Computed values

According to PBEsol, Nb1 O5 Ta1 (P2/m) (+2.4% (001) biaxial strain, out-of-plane dimension fixed) has an E(ε) − E(0) of 2.353 meV atom⁻¹ and an average in-plane stress (tensile positive) of 1.161 GPa.
At the LDA level, stishovite (silicon(IV) oxide) (under uniaxial strain of +2.4% in the [110] direction) shows a calculated Eg^dir of 5.441 eV. Experimentally, unstrained SiO2 (P42/mnm) has an optical gap of 8.75 eV (single crystal, 290 K, optical absorption threshold).